1. CdMnBr4 in #166: r²SCAN+rVV10 unit-cell parameter a 3.916 Å, length of lattice vector c 37.72 Å
2. Fe3Ge in #225, Co atom occupying a Ge lattice site (Co_Ge), substitution level 1/8: PBEsol+DMFT max. long-lived d moment (PM state) 2.385 μB, maximum equal-time d-shell moment 2.630 μB
3. Be2HgZn3Te6 in #8, neutral Te vacancy defect (Vac_Te) (site 1 of 6), 36 atoms per supercell, pure elements as reference: HSE (remark: doubtful: it includes the strain energy of another functional's geometry) E_f 3.4 eV
4. Ta2AlC MAX phase, Co atom occupying a Ta lattice site (Co_Ta), substitution level 1/16: optB86b-vdW electronic density of states near the Fermi level (within about 0.4 eV) 0.393 states/eV per atom
5. Ca3SeC3 in #187, (11-20) face, 8.1 Å thick film: HSE computed lowest direct band-gap energy E_dir 1.505 eV
6. tantalum(IV) sulfide (TaS2) in #166, Au atom occupying a Ta lattice site (Au_Ta), substitution level 1/8: HSE (remark: doubtful: it includes the strain energy of another functional's geometry) substitution energy 4.9 eV
7. lead metastannate (PbSnO3) in #140: optB88-vdW heat of formation -1.5 eV atom⁻¹
8. Hf3Zn3N in #227, Ta atom occupying a Hf lattice site (Ta_Hf), substitution level 1/12: r²SCAN unit-cell parameter a 11.92 Å, mean distance between the dopant and its 2 nearest neighbours 2.179 Å, change in average atomic volume -0.647 %
9. SnSb2Te4 in R-3m, Ag substituting for Sn, 1 in 4: optB86b-vdW (remark: doubtful: it includes the strain energy of another functional's geometry) substitution energy 0.6 eV
10. NaMoCl6 in #148, neutral Na vacancy defect (Vac_Na), calculated in a cell of 32 atoms: GGA-PBEsol electronic density of states near the Fermi level (within about 0.4 eV) 0.547 states/eV per atom, spin polarization near the Fermi level 58.05 %, total spin moment m_s of the cell 3.001 μB, largest single-site spin moment (m_max) 0.787 μB
11. Y2Sc4Al3InN10 in C2/m: DFT-LDA (remark: doubtful: it includes the strain energy of another functional's geometry) excess enthalpy over a mechanical mixture of C2/m YSc2In2N5 and C2/m YSc2Al2N5 7.649 meV/atom
12. silicon ditelluride (SiTe2) in #15, neutral Li interstitial (Li_i), 36-atom cell, Te-rich growth conditions: PET-OMat-S (machine-learned potential) (remark: doubtful: it includes the strain energy of another functional's geometry) E_f -1.4 eV
13. γ-indium monoselenide in #160, Ni atom occupying an In lattice site (Ni_In) (site 2 of 2), substitution level 1/14: HSE computed largest energy gap near the Fermi level 0.269 eV, computed HOMO-LUMO energy gap ΔE_HL 0.124 eV, largest single-site spin moment (m_max) 1.588 μB; vs measured: undoped InSe (R3m): band gap = 1.26 eV (300 K, Photoluminescence)
14. SnPb5SeTe3S2 in #6: r²SCAN-L (remark: doubtful: it includes the strain energy of another functional's geometry) heat of formation -0.5 eV atom⁻¹
15. VSn2PtS7Te in #8: SevenNet-0 (machine-learned potential) heat of formation -0.4 eV atom⁻¹
16. Y3Bi2S in P-3m1, Fe substituting for Bi, 1 in 8: PBEsol+DMFT max. long-lived d moment (PM state) 0.407 μB, maximum equal-time d-shell moment 1.776 μB